Computed values

Calculations on AgZn2InS4 in I-42m with r²SCAN yield a net magnetization of 0.00 μB/atom.
With r²SCAN, we obtain for Ag2HgGeTe2Se2 in C2 a cell volume per atom of 29.4 Å³ per atom.
With r²SCAN, we obtain for the Ca₂O₈Ru₃(111) surface in No. 12 an E_surf of 1.04 J/m².
Calculations on La₄O₄S₃ in No. 38 with HSE yield a computed Eg (direct) of 3.43 eV, a ρ of 5.42 g cm⁻³ and an energy above the lowest-energy combination of other phases of 5 meV atom⁻¹.
Calculations on CuHg₂InSe₄ in No. 121 with r²SCAN+rVV10 yield a net magnetization of 0.00 μB/atom.
With r²SCAN+rVV10, we obtain for γ-GeTe a modulus of rigidity (G) of 32 GPa and an elastic modulus (E) of 70 GPa. As measured, GeTe (R3m) has a shear modulus of 20 GPa (resonant ultrasound spectroscopy at room temperature) and a Young's modulus of 50.9 GPa (resonant ultrasound spectroscopy at room temperature).
Calculations on the CuNb₂Si₂(201) surface in No. 127 with r²SCAN yield an E_surf of 1.76 J/m².
Calculations on Cu2GeS3 in Imm2 with r²SCAN yield a ρ of 4.47 g cm⁻³, an energy above the lowest-energy combination of other phases of 11 meV atom⁻¹, an E_coh of 3.83 eV/atom and a total DOS at the Fermi energy of 0.04 per eV per atom. Experimentally, Cu2GeS3 (α, tetragonal) has a density of 4.46 g/cm³ (experimental).
With strained cells' levels (r²SCAN, without spin-orbit coupling), we obtain for AgCdCuSe₄Si in No. 82 a conduction-band deformation potential of 5.3 eV.
With r²SCAN, we obtain for ω-Al₇Cu₂Ru an intermediate-to-maximum principal plasma frequency ratio of 1, a flat-surface absorptance averaged over the solar spectrum of 40 %, a visible light transmittance of a film 10 nm thick of 15 %, a quasi-static Q_LSPR (−ε1/ε2) at 532 nm of 0.00, a R(532 nm) of 59 % and a reflectance contrast between polarisations at 532 nm of 6 points.
With r²SCAN, we obtain for Cd₅HgO₆ in No. 12 (remark: with spin-orbit coupling) an energy above the lowest-energy combination of other phases of 46 meV atom⁻¹.
Calculations on Zn2GeS4 in I-4 with r²SCAN yield a ΔHf of -0.71 eV/atom.
Calculations on ordered Zr₀.₇₅Ti₀.₂₅O₂ in No. 42 with HSE yield a computed Eg of 5.19 eV.
Calculations on Mg₂RuSn in No. 194 with r²SCAN yield a net magnetization of 0.00 μB/atom.
Calculations on the Cu₂Y(112) surface in No. 74 with r²SCAN yield a work function Φ of 3.55 eV.
Calculations on HfN₂Zn in No. 156 with r²SCANh yield a ΔHf of -1.20 eV/atom.